Simulation summary

DFT (r2SCAN) run on (100)-oriented barium trisulfide surface (No. 41), 6.8 Å thin film finished: computed smallest direct gap = 1.535 eV [measured: BaS3 (P-421m): optical gap 2.6 eV (give or take 0.1, at room temperature, from a Tauc plot of transmittance, on a polycrystalline film)]
r2SCAN+rVV10 run on Co2 Hf1 Si2 (No. 139), copper incorporated on the silicon sublattice, 1-in-10 replacement finished: density of states within about 0.4 eV of the Fermi level = 0.486 states/eV per atom